DFT results

Task: estimate the DFT (r2SCAN) result for Sr2MnO4 in I4/mmm.
Answer: site magnetic moment (max.) 2.43 μB, Js 0.00 T and energetic preference for ferromagnetism over the lowest-lying alternative ordering -70 meV per magnetic atom
Measurements on it find an ordered moment of 2.42 μB (K2NiF4 type, for Mn, along c, neutron diffraction).

Task: estimate the r2SCAN+U result for Rb3VNF5 in I4/m.
Answer: site magnetic moment (max.) 1.57 μB, Js 0.00 T and energetic preference for ferromagnetism over the lowest-lying alternative ordering -348 meV per magnetic atom

Q: What does r2SCAN+U give for LiFe2WO6 in Fdd2?
A: The site magnetic moment (max.) is 3.89 μB, the Js is 0.00 T and the energetic preference for ferromagnetism over the lowest-lying alternative ordering is -10 meV per magnetic atom.

Task: estimate the r2SCAN+U+rVV10 result for Cr(OH)Br2·H2O in Cm.
Answer: site magnetic moment (max.) 2.47 μB, Js 0.31 T and energetic preference for ferromagnetism over the lowest-lying alternative ordering 1 meV per magnetic atom

Q: What does DFT (r2SCAN) give for Mn3Fe2Se6 in P-3m1?
A: The site magnetic moment (max.) is 4.33 μB, the Js is 0.00 T, the absolute value of the spin polarization at EF is 0.0 % and the energetic preference for ferromagnetism over the lowest-lying alternative ordering is -223.1 meV per magnetic atom.

Q: What does DFT (r2SCAN) give for Gd2CH2 in P-3m1?
A: The site magnetic moment (max.) is 6.89 μB, the Js is 2.24 T, the absolute value of the spin polarization at EF is 99 % and the energetic preference for ferromagnetism over the lowest-lying alternative ordering is 4 meV per magnetic atom.

Task: estimate the r2SCAN+rVV10 result for GdCu2Ge2 in I4/mmm.
Answer: site magnetic moment (max.) 7.09 μB, Js 0.00 T, absolute value of the spin polarization at EF 0.0 % and energetic preference for ferromagnetism over the lowest-lying alternative ordering -5 meV per magnetic atom

Task: estimate the r2SCAN+rVV10 result for CaNi2AlO6 in C2 (remark: the magnetic order is undecided).
Answer: site magnetic moment (max.) 0.81 μB, Js 0.10 T and energetic preference for ferromagnetism over the lowest-lying alternative ordering 0.0 meV per magnetic atom

Task: estimate the r2SCAN+U result for NiMnAl2O6 in R-3 (remark: the magnetic order is undecided).
Answer: site magnetic moment (max.) 2.61 μB, Js 0.00 T and energetic preference for ferromagnetism over the lowest-lying alternative ordering -16 meV per magnetic atom

Task: estimate the DFT (r2SCAN) result for Ruddlesden-Popper Sr2FeO4 (remark: the magnetic order is undecided).
Answer: site magnetic moment (max.) 3.12 μB, Js 0.49 T, absolute value of the spin polarization at EF 35 % and energetic preference for ferromagnetism over the lowest-lying alternative ordering 2 meV per magnetic atom
In experiments on Sr2FeO4 (I4/mmm), the ordered moment is 3.5 μB (for Fe, the largest in a cycloid that falls to 1.9 μB, at 1.8 K, by neutron diffraction, on a powder).

Q: What does DFT-PBE give for MgMn2Pt4Sn in Cmmm?
A: The site magnetic moment (max.) is 3.77 μB, the Js is 0.00 T, the absolute value of the spin polarization at EF is 0.0 % and the energetic preference for ferromagnetism over the lowest-lying alternative ordering is -136 meV per magnetic atom.

Task: estimate the r2SCAN+U+rVV10 result for vacancy-ordered double perovskite Cs2WCl6 in Fm-3m.
Answer: site magnetic moment (max.) 1.27 μB, Js 0.00 T and energetic preference for ferromagnetism over the lowest-lying alternative ordering -1 meV per magnetic atom